DFT results

Ga₃AlN₃Sb [No. 156]; PBEsol; V/N: 14.8 Å3/atom
AgCuAl [C2/m], +3% biaxial strain in the (001) plane; PBEsol; theoretical VBM–CBM gap: 0.00 eV
LaPrCl₆ [No. 174]; LDA; largest atomic spin magnetic moment: 2.159 μB
Cd₃MgSn₂O₈ [No. 6], (100) biaxial strain, ε = -1%; PW91; average electron effective mass: 0.18 m_0
Ge₃C [No. 156]; GFN1-xTB (tight binding) (remark: without LO-TO splitting); ω_max(Γ): 581 1/cm
NbCu [No. 166]; LDA; V/N: 14.4 Å3/atom
BaSrZr₂O₆ [No. 25], uniaxial [001] strain of +1.5%; LDA (remark: doubtful); harmonic mean of the directional hole effective masses: 1.468 m_0
GeSc₂SeTe₃ [No. 44]; PBE; E_f: -0.88 eV per atom
Sc₂InN₃ [No. 139]; PET-MAD-S 1.6 (machine-learned potential) (remark: without LO-TO splitting); ω_max(Γ): 581 1/cm
2H-WTe₂ [No. 194], +1.5% (0001) biaxial strain, out-of-plane dimension fixed; rev-vdW-DF2; nearest-neighbor distance averaged over all atoms: 2.747 Å; shortest Te–neighbor distance in the first coordination shell: 2.747 Å; maximum first-shell bond length around tellurium: 2.747 Å
CuZn₂O₃ [No. 156]; LDA; mass per unit volume: 5.994 g/cc; nearest-neighbor distance averaged over all atoms: 1.927 Å; unit-cell parameter a: 3.165 Å; unit-cell parameter c: 7.738 Å; average of the 4 shortest interatomic distances from the Cu site: 1.930 Å
Pt; optB88-vdW; V/N: 15.8 Å3/atom [experiment: volume 15.09 Å³/atom (diffraction)]
TiTaAl6 [P4/mmm]; EAM (force field); V/N: 16.8 Å3/atom
Sc3Y2N5 [Immm]; MACE-MPA-0 (machine-learned potential); V/N: 12.9 Å3/atom
TiVO4 [Cmmm]; AM05; density of electronic states g(E) within roughly 0.2 eV on either side of the Fermi level: 0.489 states/eV per atom; spin polarization near the Fermi level: 97.77 %; largest atomic spin magnetic moment: 0.936 μB
Ta₂CuAl [No. 47]; PBE; V/N: 16.0 Å3/atom
TaBiBr [R3m], at 1 GPa; optB88-vdW; V/N: 24.8 Å3/atom
ordered W₀.₅Mo₀.₅Te₂ [No. 187], -2.25% (0001) biaxial strain, out-of-plane dimension fixed; GLLB-SC; average electron effective mass: 0.40 m_0
Ga₂SbF [No. 187]; LDA; density of electronic states g(E) within roughly 0.2 eV on either side of the Fermi level: 0.210 states/eV per atom
TaMo [No. 65]; PBE; density of electronic states g(E) within roughly 0.2 eV on either side of the Fermi level: 0.720 states/eV per atom; average band velocity magnitude at EF: 6.540 10⁵ m/s
LaCrGe₂ [No. 63]; PBEsol; E_f: -0.41 eV per atom
Sr₂MgReO₆ [No. 225]; PBE; density of electronic states g(E) within roughly 0.2 eV on either side of the Fermi level: 0.374 states/eV per atom; spin polarization near the Fermi level: 75.20 %; Hill-averaged shear modulus GH: 75.04 GPa; Hill-averaged Young's modulus: 189.1 GPa; C11: 225.2 GPa; C12: 84.45 GPa
Cd₂GaTaBi₄ [No. 25]; r²SCAN; E_f: 0.36 eV per atom
Sn₄S₂TeSe [No. 6], (001) biaxial strain, ε = -2.4%; LDA; theoretical VBM–CBM gap: 0.27 eV
Hg₃S₂Te [No. 119]; PBE; bulk modulus B: 44 GPa
CoPtCuNi [P4mm]; PBE; E_f: 0.01 eV per atom
Mn₂FePt₉ [No. 123]; PBE; E_f: -0.32 eV per atom
CuAuO₂ [No. 164]; PBEsol; V/N: 11.1 Å3/atom
TaSrSe2 [P-6m2]; PBEsol (remark: without LO-TO splitting); ω_max(Γ): 258 1/cm
Fe₃P₂O₁₀ [No. 12]; MACE-MPA-0 (machine-learned potential); V/N: 11.9 Å3/atom
SnGe₃HfSiAs₈ [No. 6]; PET-OMAD-S (machine-learned potential); softest optical mode frequency at q = 0 (negative if unstable): -54.60 1/cm
NbMnCoAl [No. 216], -1.5% (001) biaxial strain, out-of-plane dimension fixed; PBEsol; softest optical mode frequency at q = 0 (negative if unstable): 230.7 1/cm